Within PET-OMAD-S+D3(BJ) (machine-learned potential), Na$_{4}$InVO$_{6}$ (Cm, #8) is found to have a volume per atom of 14.3 Å3/atom. Within rSCAN, cubic cadmium difluoride is found to have a volume per atom of 12.9 Å3/atom. Experiment gives it a volume of 13.03 Å³/atom (diffraction).